Computed values

Compound & Space group & Case & Method & Remark & Enthalpy of formation [eV per atom] & measured \\
\hline
NbMnNiAl & F-43m & - & r2SCAN meta-GGA & - & -0.22 & - \\
HfZr$_2$S$_6$ & P-3m1 & - & MACE-MPA-0 (machine-learned potential) & - & -1.34 & - \\
Ga2AlN3 & Cm & Cm order with 39% unlike pairs & MACE-MPA-0 (machine-learned potential) & - & -0.84 & - \\
Sc$_2$SSe$_2$ & Immm & - & r2SCAN meta-GGA & - & -2.02 & - \\
Al$_2$SeSCl$_2$ & Pm & - & rev-vdW-DF2 & - & -1.33 & - \\
Sr$_3$FeRuO$_8$ & R3m & - & GGA-PBEsol & doubtful & -1.93 & - \\
Sb$_7$AlN$_4$P$_4$ & P3m1 & - & PET-OMat-S (machine-learned potential) & - & 0.26 & - \\
TaW$_2$Al$_5$ & P4/mmm & - & HSE06 hybrid DFT & - & -0.07 & - \\
TiNi$_2$In & P4/mmm & - & HSE06 hybrid DFT & - & -0.39 & TiNi2In (Fm-3m): formation enthalpy = -114 kJ/mol, or -0.2954 eV/atom (298 K, direct reaction calorimetry) \\
CdIn$_2$HfO$_6$ & P-6m2 & - & r2SCAN meta-GGA & - & -2.05 & - \\
Mn2CoSi & F-43m & - & GGA-PBEsol & - & -0.43 & - \\
Co3Al2Si & P-3m1 & - & GGA-PBEsol & - & -0.65 & - \\
ordered CsLaTe$_{0.5}$Se$_{1.5}$ & P3m1 & - & GGA-PBEsol & - & -1.70 & - \\
In$_3$Au$_2$Co$_2$Sb$_3$ & P3m1 & - & PET-OMat-S (machine-learned potential) & - & -0.08 & - \\
La$_2$Rh$_4$NiAs$_3$ & P-4m2 & - & r2SCAN meta-GGA & - & -0.94 & - \\
BaRh$_3$Ge$_2$ & P6/mmm & - & r2SCAN+SOC & - & -0.71 & - \\
BaLa$_2$Cu & R-3m & - & PET-OMat-S (machine-learned potential) & doubtful: it relaxed to a cell whose proportions differ from the given one's by over 8% & 0.09 & - \\
W2Ni6SiGe3 & I4mm & - & MACE-MPA-0 (machine-learned potential) & - & -0.09 & - \\
CeRuBiO & P4/nmm & - & rev-vdW-DF2 & doubtful: it includes the strain energy of another functional's geometry & -1.46 & - \\
MnCo2Ni8 & C2/m & - & MACE-MPA-0 (machine-learned potential) & - & -0.04 & - \\
Sc$_5$Ag$_4$Zn & P4/mmm & - & r2SCAN+SOC & doubtful: it includes the strain energy of another functional's geometry & -0.31 & - \\
V$_2$MoGe & Ama2 & - & SevenNet-0 (machine-learned potential) & - & -0.35 & - \\
Na$_3$MnCl$_5$ & I4/mcm & - & PET-OMat-S (machine-learned potential) & - & -1.64 & - \\
ZrTaNb & P3m1 & - & RPA@r2SCAN & doubtful: it includes the strain energy of another functional's geometry & 0.09 & - \\
Hf$_4$Ta$_4$Ti$_7$Mn & P-43m & - & GGA-PBEsol & - & 0.08 & - \\
Ag$_2$SnBiTe$_4$ & Imma & Imma order with 62% unlike pairs & WC & doubtful: it includes the strain energy of another functional's geometry & -0.07 & - \\
Sr$_3$Al$_2$O$_6$ & I4/mmm & - & HSE06 hybrid DFT & doubtful: it includes the strain energy of another functional's geometry & -3.02 & Sr3Al2O6 (Pa-3): formation enthalpy = -844.79 kcal/mol (298 K) \\
NbW$_6$Al & P4/mmm & - & MACE-MPA-0 (machine-learned potential) & - & 0.04 & - \\
CeVO4 & I41/a & - & SOGGA & doubtful: it includes the strain energy of another functional's geometry & -2.92 & - \\
RbCrSe$_2$O$_8$ & P-3 & - & vdW-DF2 & - & -1.26 & - \\
fluorite-type SiO$_2$ & - & - & DFT-LDA & - & -2.05 & SiO2 (alpha, P3121): formation enthalpy = -910.94 kJ/mol (298 K) \\
MoNi$_7$ & Fm-3m & - & r2SCAN meta-GGA & doubtful: it includes the strain energy of another functional's geometry & 0.08 & - \\